First-principles data

PBEsol gives TiHfPbCaO6 (Pm, no. 6) (at 12 GPa) (remark: doubtful: the cells may differ in a second way, such as a distortion that only some of them made, so their differences needn't come from the stated change) a hole effective mass (harmonic mean over directions) of 0.793 m_0.
r2SCAN+rVV10 predicts that ordered Mo0.75W0.25Te2 (Imm2, no. 44) (+2% biaxial strain in the (010) plane) has a calculated lowest direct band-gap energy E_dir of 0.876 eV.
PBEsol predicts that RbScCuN2 (P-4m2) (remark: doubtful) has an atomic volume of 18.4 A^3/atom.
PBE gives CdGaCu (Pmmm, no. 47) a density of states within about 0.2 eV of the Fermi energy of 0.313 states/eV per atom and a mean Fermi speed of 10.45 10⁵ m/s.
r2SCAN predicts that silicon carbide (SiC) (P3m1, no. 156) has a calculated lowest direct band-gap energy E_dir of 3.294 eV. Measurements on SiC (3C, F-43m) find a smallest direct gap of 6.0 eV (298 K).
PBE gives Cr4Ag5In (P4/mmm) a lattice parameter a of 3.377 Å and a lattice parameter c of 15.60 Å.
LDA gives In5Ga3P3Sb5 (Pm) (remark: doubtful: it includes the strain energy of another functional's geometry) a ΔHf of -0.11 eV per atom.
rigid-ion Morse (force field) gives rock-salt magnesium oxide (at 5 GPa) an atomic volume of 9.3 A^3/atom. In experiments on MgO (Fm-3m) at ambient pressure, the volume is 9.33 Å³/atom (diffraction).
PBEsol predicts that Sr2NaSiI (P4mm, no. 99) (+6.75% shear strain between [100] and [001]) (remark: without LO-TO splitting) has an ω_max(Γ) of 277 cm^-1.
EAM (force field) gives silver (Ag) (R-3m, no. 166) a min. optical phonon freq. at Γ (imag. as negative) of 56.12 cm^-1.
PBEsol gives ordered Ga0.75Al0.25As (Cm, no. 8) (+1% biaxial strain in the (001) plane, other dimensions held) an elastic strain energy of 2.316 meV/atom and a half-trace of the in-plane stress tensor (compression negative) of 1.599 GPa.
PBE gives ordered CdSe0.5Te0.5 (P3m1, no. 156) (remark: doubtful: it includes the strain energy of another functional's geometry) a ΔHf of -0.52 eV per atom.
PBE gives Cu2NiO3 (P42/mmc) (remark: without LO-TO splitting) an ω_max(Γ) of 580 cm^-1.
PBEsol gives ZnNiLa2O6 (R-3, no. 148) (+1.5% uniaxial strain along [0001]) (remark: without LO-TO splitting) an ω_max(Γ) of 644 cm^-1.
PET-OMAD-S (machine-learned potential) gives Al4Ga4NP7 (Cm, no. 8) (remark: without LO-TO splitting) an ω_max(Γ) of 576 cm^-1.
r2SCAN gives TiHfPb2O6 (I4mm, no. 107) (-1% biaxial strain in the (100) plane) a hole effective mass (harmonic mean over directions) of 0.518 m_0, an elastic strain energy of 2.359 meV/atom and a half-trace of the in-plane stress tensor (compression negative) of -2.609 GPa.
PBE+D3(BJ) gives SnMgO2 (P4mm, no. 99) (remark: doubtful) a lattice parameter c of 4.576 Å.
MACE-MPA-0 (machine-learned potential) gives Ga3CuSm (I-4m2, no. 119) an atomic volume of 18.4 A^3/atom. As measured, Ga3CuSm (I4mm) has a volume of 18.13 Å³/atom (293 K, diffraction).
r2SCAN predicts that Sn2NiCu2Ag3 (Pmm2, no. 25) (-2.25% biaxial strain in the (001) plane, other dimensions held) has a density of states within about 0.2 eV of the Fermi energy of 0.320 states/eV per atom, an elastic strain energy of 14.49 meV/atom and a half-trace of the in-plane stress tensor (compression negative) of -6.530 GPa.
LDA gives Bi2Pt2Te5 (P-3m1, no. 164) (remark: without LO-TO splitting) an ω_max(Γ) of 165 cm^-1.
r2SCAN predicts that Bi2RuVO6 (P4/mmm) (at 8 GPa) (remark: doubtful) has a net magnetization of 0.07 μB/atom.
LDA predicts that Al7N2P3As2 (Cm, no. 8) (at 3 GPa) has a calculated bandgap of 0.78 eV.
RPBE predicts that Ti2ZrHf3N6 (Pm, no. 6) (+1.5% biaxial strain in the (001) plane) has a calculated bandgap of 0.00 eV.
MACE-MPA-0 (machine-learned potential) gives Mg4Se3S (Pm-3m) a bulk modulus of 63 GPa.